First-principles data

LDA gives marcasite-type FeSe$_2$ (uniaxial strain ε = +3% along [001]) (remark: doubtful) a lowest ω$_{opt}$(Γ) (< 0 if imaginary) of 156.2 cm⁻¹.
PET-OMat-S (machine-learned potential) predicts that Sc4AlN5 (R-3m) (-0.5% uniaxial strain along [11-20]) has an E$_{strain}$ of 0.286 meV per atom and a uniaxial stress σ (positive in tension) of -1.711 GPa.
MACE-MPA-0 (machine-learned potential) predicts that Mo6PtAl (Pm-3) has an incompressibility of 266 GPa.
HSE06@PBE gives Rb$_2$LiBiCl$_6$ (P4/mmm) a theoretical lowest direct band-gap energy E$_{dir}$ of 2.185 eV.
PBE gives Mg$_{14}$ZnAl (Amm2) a unit-cell parameter a of 10.11 Å, a lattice constant b of 6.325 Å, a c-axis length of 10.91 Å, a crystallographic density D$_x$ of 2.060 g cm⁻³ and a mean nearest-neighbor separation of 3.062 Å.
r²SCAN predicts that Sc$_2$GaN$_3$ (P$\bar{6}$m2) has a Debye temperature (elastic) of 593.4 K.
GLLB-SC predicts that PbHgS$_2$ (R3m) has a hole effective mass (harmonic mean over directions) of 0.824 m_0.
vdW-DF-C09 predicts that Ba2ZrPbO6 (P4/mmm) (-1% biaxial strain in the (110) plane) has an E$_{strain}$ of 3.042 meV per atom and an average in-plane normal stress (+ tensile, − compressive) of -3.236 GPa.
r²SCAN gives Sn$_2$TiTaO$_6$ (Pmm2) a unit-cell parameter a of 3.975 Å, a lattice constant b of 8.023 Å, a c-axis length of 4.114 Å, a crystallographic density D$_x$ of 7.115 g cm⁻³, a mean nearest-neighbor separation of 1.991 Å and a shortest Ta–neighbor distance in the first coordination shell of 1.845 Å.
PBE predicts that TaMo$_2$C$_3$ (P$\bar{6}$m2) (uniaxial strain ε = +0.8% along [0001]) has a N(E) within ~0.4 eV of E$_F$ of 0.404 states/eV per atom, an E$_{strain}$ of 1.531 meV per atom and a uniaxial stress σ (positive in tension) of 5.778 GPa.
PET-OMat-S+D3(BJ) (machine-learned potential) gives Sr$_3$SSe$_2$ (P$\bar{6}$m2) (keeping the Ca$_3$SSe$_2$ lattice) an incompressibility of 92 GPa.
MACE-MPA-0 (machine-learned potential) gives TiSiC$_2$ (P6$_3$mc) a V/N of 12 Å^3/atom.
PBEsol gives Fe$_5$Co$_2$ (C2/m) a formation energy per atom of 0.0 eV atom⁻¹.
LDA predicts that NiAs-type MoN (under +4.5% shear between [1$\bar{1}$00] and [11$\bar{2}$0]) has a N(E) within ~0.2 eV of E$_F$ of 0.475 states/eV per atom and an average Fermi velocity of 6.945 10⁵ m/s.
PW91 predicts that InN (remark: doubtful) has a Voigt–Reuss–Hill shear modulus of 53.74 GPa, an E$_{VRH}$ of 141.1 GPa, a stiffness matrix element C11 of 204.6 GPa, a stiffness matrix element C12 of 98.26 GPa, a stiffness matrix element C13 of 77.20 GPa and a stiffness matrix element C33 of 214.4 GPa. As measured, it has a C12 of 104 GPa (wurtzite, 300 K). As measured, InN (P63mc) has a C11 of 225 GPa (film, grazing-incidence inelastic x-ray scattering), a C13 of 108 GPa (film, grazing-incidence inelastic x-ray scattering) and a C33 of 265 GPa (film, grazing-incidence inelastic x-ray scattering).
PBE predicts that TiSiO4 (P2) (+3.6% biaxial strain in the (001) plane, other dimensions held) (remark: doubtful) has an average electron effective mass of 6.96 m_0.